With MACE-MPA-0 (machine-learned potential), we obtain for NiF$_{3}$ (space group Pm$\bar{3}$m) (on the lattice of TiF3) a compression modulus of 45 GPa.
With r2SCAN, we obtain for HgO (space group I4/mmm) a formation energy per atom of -0.25 eV atom⁻¹. As measured, HgO (montroydite, Pnma) has a formation enthalpy of -21.71 kcal/mol (red form).
Calculations on RhTa$_{4}$Si (space group I422) with HSE06 yield a mean atomic volume of 16.5 Å³ per atom.
Calculations on Ni$_{2}$CoPt$_{12}$ (space group I4/m) with r2SCAN yield a D(E) averaged from about 0.4 eV below to about 0.4 eV above E$_{F}$ of 1.094 states/eV per atom, a spin polarization near E$_{F}$ of -28.74 % and a largest single-site spin moment (m$_{max}$) of 2.226 μB.
With r2SCAN-L, we obtain for Mn4Fe2InGa (space group Pmmm) a magnetization M of 1.72 Bohr magnetons per atom.
Calculations on Co$_{5}$Ti (space group Cm) (+1.5% biaxial strain in the (010) plane) with MACE-MPA-0 (machine-learned potential) yield an elastic strain energy of 4.181 meV per atom and a direction-averaged in-plane stress σ$_{ip}$ (positive for tension) of 3.845 GPa.
Calculations on ZnMg$_{2}$O$_{3}$ (space group I4/mmm) (+1% biaxial strain in the (100) plane, other dimensions held) with PBEsol yield a frequency of the lowest Γ-point optical mode (negative values denote imaginary frequencies) of 155.4 cm-1, a mean clamped-ion dielectric constant of 3.886 and a static refractive index n(0) averaged over directions of 1.971.
With HSE06, we obtain for SnY$_{3}$Mg$_{2}$ (space group P$\bar{3}$m1) a D(E) averaged from about 0.2 eV below to about 0.2 eV above E$_{F}$ of 0.442 states/eV per atom.
Calculations on AuRu$_{4}$Ta (space group F$\bar{4}$3m) with HSE06 yield a theoretical band gap of 0.00 eV.
With B3PW91, we obtain for LaF3 (space group P63/mmc) (+2% uniaxial strain along [0001], other dimensions held) a theoretical band gap of 9.48 eV. When unstrained LaF3 (P-3c1) is measured, the band gap is 10.0 eV (approximate value).
With LDA, we obtain for Nb$_{2}$SrBa$_{3}$O$_{9}$ (space group P$\bar{3}$m1) (+6.75% shear strain between [0001] and [11-20]) a theoretical minimum direct band gap of 2.727 eV.
Calculations on IrMoTaTi (space group F$\bar{4}$3m) with r2SCAN yield a compression modulus of 248 GPa.
Calculations on Sr3HfSnO7 (space group I4mm) with r2SCAN yield a formation energy per atom of -3.11 eV atom⁻¹.
With SCAN, we obtain for IrPtBaSi$_{2}$ (space group I$\bar{4}$m2) a D(E) averaged from about 0.2 eV below to about 0.2 eV above E$_{F}$ of 0.351 states/eV per atom.
Calculations on CaPb2S3 (space group P-3m1) (on the lattice of CaSn2S3) with SevenNet-0 (machine-learned potential) yield a c$_{44}$ of 42.14 GPa, a Poisson's ratio (Voigt–Reuss–Hill average) of 0.307, a polycrystalline longitudinal elastic wave velocity v$_{l}$ of 4.046 km s⁻¹, a polycrystalline shear wave velocity of 2.136 km s⁻¹ and a Debye characteristic temperature from elastic data of 244.0 K.
With r2SCAN, we obtain for In$_{2}$SnGeP$_{4}$ (space group Fmm2) (-3% biaxial strain in the (001) plane) a first-shell Ge bond distance (max.) of 2.347 Å and a strain along the (001) plane normal of 4.496 %.
With MACE-MPA-0 (machine-learned potential), we obtain for Bi$_{2}$Tl (space group P6/mmm) a mean atomic volume of 32.3 Å³ per atom.
With r2SCAN+D3(BJ), we obtain for Bi$_{3}$S$_{3}$O$_{2}$ (space group I4/mmm) a theoretical minimum direct band gap of 0.539 eV.
Calculations on Sb$_{4}$SSe$_{3}$Te$_{2}$ (space group R3m) (-1% biaxial strain in the (0001) plane) with r2SCAN+D3(BJ) yield a hole effective mass (harmonic mean over directions) of 0.576 m₀, an elastic strain energy of 1.705 meV per atom and a direction-averaged in-plane stress σ$_{ip}$ (positive for tension) of -0.952 GPa.
Calculations on Pt$_{5}$IrMo$_{2}$ (space group Amm2) (+1% biaxial strain in the (001) plane) with SOGGA yield a D(E) averaged from about 0.2 eV below to about 0.2 eV above E$_{F}$ of 0.823 states/eV per atom, an elastic strain energy of 4.739 meV per atom and a direction-averaged in-plane stress σ$_{ip}$ (positive for tension) of 5.221 GPa.
With PBEsol, we obtain for CoGeF4 (space group C2/c) (remark: without LO-TO splitting) a highest optical phonon frequency at Γ of 420 cm-1.
With PBEsol, we obtain for Ga$_{3}$Zn$_{3}$Cu$_{2}$ (space group R32) (on the lattice of Ag2Zn3Ga3) a nearest-neighbor distance averaged over all atoms of 2.577 Å and a mean Cu-site bond distance (CN = 12) of 2.806 Å.
With MACE-MPA-0 (machine-learned potential), we obtain for Al$_{3}$Co$_{3}$Nb$_{2}$ (space group P4mm) a compression modulus of 157 GPa.
Calculations on orthorhombic SiSe$_{2}$ (-1.5% biaxial strain in the (001) plane) with MACE-MPA-0+D3(BJ) (machine-learned potential) yield a mean atomic volume of 27.8 Å³ per atom. In the lab, unstrained SiSe2 (Ibam) shows a volume of 28.25 Å³/atom (diffraction).
With HSE06, we obtain for TaV5 (space group P-3m1) (remark: doubtful: it includes the strain energy of another functional's geometry) a formation energy per atom of 0.04 eV atom⁻¹.
Calculations on Cd$_{8}$Se$_{5}$STe$_{2}$ (space group F222) with HSE06 yield a theoretical band gap of 0.00 eV.
Calculations on Fe4IrCoSi2 (space group P-4m2) with PBEsol yield a formation energy per atom of -0.40 eV atom⁻¹.
With r2SCAN, we obtain for LaCu6As2 (space group P4/mmm) a D(E) averaged from about 0.2 eV below to about 0.2 eV above E$_{F}$ of 0.326 states/eV per atom.
Calculations on IrCo$_{3}$Fe$_{2}$Ti$_{6}$ (space group I4mm) with r2SCAN (remark: doubtful) yield a magnetization M of 0.29 Bohr magnetons per atom.
Calculations on GaCuBeSe$_{3}$ (space group Cc) with PBEsol yield a formation energy per atom of -0.55 eV atom⁻¹.
With r2SCAN, we obtain for Sn4Ge4SeSTe6 (space group Pm) (-1% biaxial strain in the (001) plane) a theoretical minimum direct band gap of 0.448 eV.
Calculations on PbGe$_{2}$Br$_{6}$ (space group C2/m) with LDA (remark: doubtful) yield a hole effective mass (harmonic mean over directions) of 1.242 m₀.